DFT results

With PBEsol, we obtain for a (11-20)-oriented surface of RhCu2Al3 (P-3m1) (d_slab = 8.4 Å) a surface energy of 1.48 J/m². Calculations on a (11-20)-oriented surface of CsAuF6 (R-3) (d_slab = 8.0 Å) with r2SCAN yield a surface energy of 0.10 J/m². Calculations on NbV3As4Te4 (C2) with PBEsol yield an energy of formation of -0.36 eV per atom. With rVV10, we obtain for a two-dimensional (2D) nanosheet of WSeTe (C2/m) (layer count 2) a cleavage energy of 0.44 J/m². Calculations on CoPt2Ni (R-3m) with PBEsol yield an elastic constant C12 of 180.0 GPa, an elastic constant C13 of 150.4 GPa, an elastic constant C33 of 434.2 GPa, an elastic constant C44 of 97.86 GPa, a largest spin moment on one atom of 1.919 μB and a Poisson's ratio (Hill average) of 0.301. With r2SCAN, we obtain for P substituting for S (4-fold site) in Pd3S8 (R-3) (1 in 24) a density of states within about 0.4 eV of the Fermi level of 0.464 states/eV per atom. With r2SCAN+D3(BJ), we obtain for a two-dimensional (2D) nanosheet of ordered W0.5Mo0.5S1.5Te0.5 (Pm) (1 monolayer) a mean electron mass of 0.48 electron masses. With HSE12s, we obtain for a (010)-oriented surface of SrAgAl2Si (Imm2) (d_slab = 10.9 Å) (remark: doubtful: it includes the strain energy of another functional's geometry) a surface energy of 0.93 J/m². With HSE06, we obtain for a (11-20)-oriented surface of Zr4GaSnC2 (P-6m2) (d_slab = 6.6 Å) a work function of 3.07 eV. Calculations on Pb substituting for Mg (site 2 of 3) in SrMg9Y2 (C2/m) (1 in 27) with PBEsol yield a lattice constant a of 10.52 Å, a lattice constant b of 6.076 Å, a lattice constant c of 10.46 Å, a mean distance from the doped site to its 6 nearest neighbours of 3.102 Å and a change in volume per atom of 0.002 %. Calculations on Rb2Bi2O5 (P1) with PBEsol (remark: doubtful: the cells may differ in a second way, such as a distortion that only some of them made, so their differences needn't come from the stated change) yield a calculated band gap of 1.80 eV. Calculations on a (100)-oriented surface of ordered Cd0.6Hg0.4S0.6Se0.4 (C2) (d_slab = 18.8 Å) with PBEsol yield an ionization potential of 5.85 eV. With PBEsol, we obtain for a (101)-oriented surface of Mg2Sc2Co (I4/mmm) (d_slab = 12.3 Å) a work function of 3.08 eV. With LDA, we obtain for sulfur at the nitrogen position (S_{N}) (next to 6 Hf) in ordered Hf0.5Zr0.25Ti0.25N (P3m1) (1 in every 16 substituted) (remark: doubtful: it includes the strain energy of another functional's geometry) a substitution energy of 3.21 eV. With SevenNet-0 (machine-learned potential), we obtain for Zr6Sn2Ge (P-62m) a bulk modulus of 102 GPa. Calculations on Mg6Pt5Ag (P2/m) with r2SCAN yield a shortest distance between two atoms of 2.714 Å. With PBEsol, we obtain for La2MnGaO6 (R-3) (remark: doubtful: the cell and its end members may not have kept one structure) an energy of mixing from LaGaO3 and LaMnO3 in the R-3c structure of 34.02 meV/atom. Calculations on Au3Sb2 (P21/c) with WC yield a density of states within about 0.4 eV of the Fermi level of 0.360 states/eV per atom. With PBEsol, we obtain for IrPtGe2 (P21/m) a density of states within about 0.2 eV of the Fermi level of 0.166 states/eV per atom, a shear modulus (Hill average) of 79.75 GPa, a Young's modulus (Hill average) of 209.1 GPa, a Poisson's ratio (Hill average) of 0.311, a longitudinal speed of sound in a polycrystal of 4.553 km/s and a transverse speed of sound in a polycrystal of 2.384 km/s. Calculations on gallium at the aluminum position (Ga_{Al}) in NbCo3Ni3Al (Amm2) (1 in every 4 substituted) with HSE06 (remark: doubtful) yield a substitution energy of 0.53 eV. Calculations on a (110)-oriented surface of TiIn (Pmma) (d_slab = 10.2 Å) with HSEsol yield a work function of 3.98 eV. With r2SCAN, we obtain for ordered InTa0.5Nb0.5O4 (C2) a density of 7.180 g/cm³, a mean distance to the nearest neighbour of 1.962 Å, a lattice constant a of 9.672 Å, a lattice constant b of 11.60 Å, a lattice constant c of 7.097 Å and a β of the conventional cell of 132.8 °. With HSE06, we obtain for Zn substituting for B in chalcopyrite CuBS2 (1 in 10) a calculated widest gap near the Fermi level of 2.805 eV and a calculated gap between filled and empty levels of 0.000 eV. In experiments on undoped CuBS2 (I-42d), the band gap is 3.61 eV (powder, UV-Vis diffuse reflectance). Calculations on neutral carbon on the tin site (C_{Sn}) in SnSi5C6 (Pmm2) (72-atom supercell) with HSE06 yield a calculated widest gap near the Fermi level of 1.921 eV and a calculated gap between filled and empty levels of 1.921 eV.